DFT results

compound & symmetry & system & method & remark & result & expt. \\
\hline
ordered W$_{0.75}$Mo$_{0.25}$S$_{1.75}$Te$_{0.25}$ & P3m1 & - & GFN1-xTB (tight binding) & doubtful: it relaxed to a cell whose proportions differ from the given one's by over 8% & average volume per atom 17.4 Å³ per atom & - \\
Al$_4$CO$_4$ & Cmc2$_1$ & +2.25% shear, axes [010] and [100] & MGGAC & - & median energy of optical excitations 10.38 eV & - \\
Hf2Ti2Si3 & C2/m & - & MACE-MPA-0 (machine-learned potential) & without LO-TO splitting & highest optical phonon frequency at Γ 297 cm-1 & - \\
W$_3$TaSe$_8$ (tungsten tantalum selenide) & P$\bar{6}$m2 & - & PET-OMat-S (machine-learned potential) & doubtful: it includes the strain energy of another functional's geometry & enthalpy of formation -0.59 eV/atom & - \\
MgY$_2$HfO$_6$ (magnesium yttrium hafnium oxide) & R$\bar{3}$ & - & SevenNet-l3i5 (machine-learned potential) & without LO-TO splitting & highest optical phonon frequency at Γ 656 cm-1 & - \\
Ni2V2O7 & C2/c & on the lattice of Zn2V2O7 & GGA-PBEsol & - & largest atomic spin magnetic moment 1.499 Bohr magnetons & - \\
La$_4$PdO$_7$ (lanthanum palladium oxide) & C2/m & - & GGA-PBEsol & - & average volume per atom 15.0 Å³ per atom & volume 15.51 Å³/atom (diffraction) \\
ordered InP$_{0.875}$Sb$_{0.125}$ & P$\bar{4}$m2 & in the unit cell of In$_8$As$_7$Sb & GFN1-xTB (tight binding) & - & second-order elastic constant C$_{44}$ 29.33 GPa; Poisson's ratio from the Hill-averaged bulk and shear moduli 0.299; v$_L$ (polycrystal) 4.181 km s⁻¹; shear sound speed (polycrystalline) 2.238 km s⁻¹; Debye temperature from elastic constants 242.5 K & - \\
Ag4Ga4SeSTe6 & No. 6 & on the lattice of In4Ga4SeSTe6 & LDA & - & DOS within ~0.4 eV of E$_F$ 0.321 states/eV per atom & - \\
PtIn2GeO6 & R3 & +1.2% uniaxial strain along [0001] & r²SCAN & - & average lateral strain -0.367 % & - \\
Ti$_2$Si$_2$MoC$_5$ & P3m1 & P3m1 atomic arrangement with 0% mixed pairs & BLYP & - & DOS within ~0.4 eV of E$_F$ 0.408 states/eV per atom & - \\
Ga$_2$In$_2$N$_3$As & P3m1 & +0.8% [0001] uniaxial strain & r²SCAN & - & DOS within ~0.2 eV of E$_F$ 0.076 states/eV per atom; energy difference ΔE with respect to the unstrained lattice 0.658 meV atom⁻¹; σ (uniaxial, tension positive) 1.506 GPa & - \\
MnCu$_2$SiS$_3$Se & Cm & 5 GPa & WC & - & computed E$_g$ 0.46 eV & - \\
C$_{50}$H$_{48}$N$_6$S$_2$ & P$\bar{1}$ & - & rVV10 & - & lowest optical phonon frequency at Γ (imaginary shown as negative) 35.70 cm-1 & - \\
Mn$_6$BSi$_2$ & P$\bar{6}$2m & spin polarization neglected & GGA-PBEsol & - & DOS within ~0.2 eV of E$_F$ 1.581 states/eV per atom; energy referenced to the solution from a ferromagnetic initial guess 84.45 meV per Mn atom & - \\
ZrMnPt2 & I-4m2 & spins 120° spiral & AM05 & - & DOS within ~0.4 eV of E$_F$ 0.649 states/eV per atom; largest atomic spin magnetic moment 3.304 Bohr magnetons; E − E(FM start) 84.68 meV per Mn atom & - \\
V-Mn-Co-Pb compound V$_2$Mn$_3$CoPb$_2$ & R3m & - & MACE-MPA-0 (machine-learned potential) & - & bulk modulus 96 GPa & - \\
C$_6$H$_{16}$O$_{14}$ & P$\bar{1}$ & 1 GPa & r²SCAN+D3(BJ) & - & harmonic mean of the directional hole effective masses 1.791 m0 & - \\
C$_4$H$_2$N$_4$S$_4$ & C2/c & 6 GPa & HSE06+D3 & - & computed E$_g$ 4.07 eV & - \\
Ta-Ru-Cu-Ni compound Ta$_2$Ru$_4$CuNi & P4/mmm & - & r²SCAN & - & enthalpy of formation -0.22 eV/atom & - \\
Cr$_3$Si (chromium silicide) & Pm$\bar{3}$n & +3% biaxial strain in (001), no Poisson relaxation & MACE-MPA-0 (machine-learned potential) & - & energy difference ΔE with respect to the unstrained lattice 33.38 meV atom⁻¹; mean biaxial stress (tension positive) 14.50 GPa & - \\
Ti-Cu-Al compound Ti$_2$CuAl$_3$ & P6$_3$/mmc & +3.6% shear, axes [11$\bar{2}$0] and [0001] & EAM (force field) & doubtful: it relaxed to a cell whose proportions differ from the given one's by over 8% & energy difference ΔE with respect to the unstrained lattice 1.283 meV atom⁻¹; shear stress 0.726 GPa & - \\
Si2H2Cl4 & P21/c & at 3 GPa & rVV10 & without LO-TO splitting & highest optical phonon frequency at Γ 2270 cm-1 & - \\
Ru$_2$Ni$_3$Al$_3$Si$_2$ (ruthenium nickel aluminum silicide) & Amm2 & - & GGA-PBEsol & - & DOS within ~0.2 eV of E$_F$ 0.301 states/eV per atom & - \\
HfTa$_2$VC$_3$ (hafnium tantalum vanadium carbide) & R3m & +2% biaxial strain in (0001), no Poisson relaxation & MACE-MPA-0 (machine-learned potential) & - & energy difference ΔE with respect to the unstrained lattice 18.67 meV atom⁻¹; mean biaxial stress (tension positive) 11.89 GPa & - \\
C$_4$H$_4$N$_8$ & P2$_1$/c & 6 GPa & HISS & - & computed minimum direct band gap 3.504 eV & - \\
Sr$_2$SiO$_4$ & I4/mmm & - & WC & - & second-order elastic constant C$_{33}$ 252.4 GPa; second-order elastic constant C$_{44}$ 74.27 GPa; Poisson's ratio from the Hill-averaged bulk and shear moduli 0.248; v$_L$ (polycrystal) 6.893 km s⁻¹; shear sound speed (polycrystalline) 3.987 km s⁻¹; Debye temperature from elastic constants 576.0 K & - \\
HgBe$_4$S$_5$ (mercury beryllium sulfide) & I$\bar{4}$ & - & r²SCAN & - & computed minimum direct band gap 3.591 eV & - \\
Rb$_2$PbSb$_2$ (rubidium lead antimonide) & Ibam & - & HSE & - & computed E$_g$ 0.87 eV & - \\
U-Ni-In compound UNi$_4$In & F$\bar{4}$3m & +0.5% [110] uniaxial strain & GGA-PBEsol & - & ρ 11.75 g/cm3; mean NN distance 2.575 Å; smallest first-neighbour distance of uranium 2.860 Å; distance from uranium to the furthest atom in its first coordination sphere 3.000 Å; average lateral strain -0.167 % & - \\
Bi$_2$Pb$_5$OSe & P4/mmm & - & MACE-MPA-0 (machine-learned potential) & - & average volume per atom 30.3 Å³ per atom & - \\
In2Ga5P6Sb & R3m & on the lattice of In2Ga5As6Sb & r²SCAN & - & mean NN distance 2.467 Å; average distance from the P site to its 4 nearest neighbors 2.517 Å & - \\